First-principles data

formula  symmetry  case  theory  remark  result  observed
SrCaPt3O8 (strontium calcium platinum oxide)  R3m, No. 160  -2.4% axial strain in the [11-20] direction  DFT (PBEsol)  -  hole mass (harmonic mean over directions) 2.676 m_e  -
TiF2Br2  Cmmm, No. 65  biaxial ε∥ = -1%, (010) plane  PBE+D3(BJ)  -  lattice constant a 3.871 Å; lattice constant b 16.05 Å; lattice constant c 3.866 Å; density 3.396 g/cm³; mean distance to the nearest neighbour 2.124 Å; shortest distance from Br to its first shell of neighbours 2.409 Å  -
zinc tin nitride (ZnSnN2)  P-6m2, No. 187  -  PBE+D3(BJ)  -  density 5.924 g/cm³; mean distance to the nearest neighbour 1.994 Å; lattice constant a 3.453 Å; lattice constant c 5.757 Å; mean distance from the Sn site to its 3 nearest neighbours 1.994 Å  -
Ba2BiNbO6  P4/mmm  -  vdW-DF-C09  -  density of states within about 0.2 eV of the Fermi level 0.112 states/eV per atom  -
SrAg2Si2  I4/mmm  -  RPBE  -  calculated band gap 0.0 eV  -
Fe-Rh-Pt-Ni compound Fe2RhPt3Ni2  Cmmm, No. 65  -  SevenNet-0 (machine-learned potential)  -  formation energy -0.1 eV/atom  -
Sc3FeBC3  Cm  -  SevenNet-0 (machine-learned potential)  without LO-TO splitting  highest zone-center phonon 1041 cm-1  -
Ba2RuNbO6  P4/mmm  -  DFT-LDA  -  magnetic moment 0.0 μB/atom  -
Fe-Pt-Ni compound Fe6PtNi  P4/mmm, No. 123  -  DFT (PBEsol)  -  density of states within about 0.2 eV of the Fermi level 1.002 states/eV per atom; spin polarisation near the Fermi level -56.18 %; largest spin moment on one atom 2.684 μB  -
CdHgSeTe  R3m, No. 160  -  PBE+D3  -  volume 32 Å³/atom  -
Cd3ZnS3Se  R3m  -  PBEsol+D3  -  electron effective mass 0.12 m_e  -
HfSiC2  R3m, No. 160  -  DFT (PBE)  doubtful  hole mass (harmonic mean over directions) 1.320 m_e  -
RuIrAg2Al5  Pmm2  -  DFT (PBEsol)  -  magnetic moment 0.1 μB/atom  -
W2MoS6 (tungsten molybdenum sulfide)  -  sheet, εxx = +4.8%, other strain components zero, x ∥ shortest lattice vector  PBE+rVV10L  -  ionization potential 5.7 eV  -
HgZnSiSe2S2  P-4, No. 81  biaxial ε∥ = -1.5%, (110) plane  DFT (PBEsol)  -  hole mass (harmonic mean over directions) 0.563 m_e; energy relative to the unstrained cell 3.308 meV/atom; mean in-plane stress, positive in tension -1.394 GPa  -
ordered In0.75Ga0.25Te  P3m1, No. 156  biaxial ε∥ = -3%, (0001) plane  PBE+D3  -  volume 34 Å³/atom  -
IGZO (InGaZnO4)  R3m, No. 160  uniaxially strained by -3% along [11-20], zero transverse strain  PBE+D3(BJ)  -  hole mass (harmonic mean over directions) 1.099 m_e  -
ordered Sn0.125Si0.375Ge0.5  I212121, No. 24  -  TPSS  doubtful: it includes the strain energy of another functional's geometry  formation energy 0.1 eV/atom  -
In2GaAlO6 (indium gallium aluminum oxide)  R3, No. 146  biaxial ε∥ = +1.6%, (0001) plane  HSE06@PBE  -  calculated smallest direct gap 3.347 eV  -
B2 TiCu  Pm-3m, No. 221  -  DFT (PBEsol)  -  volume 14 Å³/atom  TiCu (P4/mmm): volume 14.08 Å³/atom (diffraction)
wurtzite gallium(III) nitride  P63mc, No. 186  +4.5% biaxial strain parallel to (0001), zero out-of-plane strain  DFT (PBE)  -  energy relative to the unstrained cell 56.93 meV/atom; mean in-plane stress, positive in tension 15.62 GPa  -
RuIr3O8  R-3  +3% biaxial strain in the (11-20) plane  DFT (PBE)  -  calculated band gap 0.0 eV  -
SnSrHf2O6 (tin strontium hafnium oxide)  Amm2, No. 38  -  DFT (r2SCAN)  -  formation energy -3.1 eV/atom  -
sodium scandium tetrafluoride (NaScF4)  R-3m, No. 166  -  LDA (VWN)  doubtful  hole mass (harmonic mean over directions) 2.552 m_e  -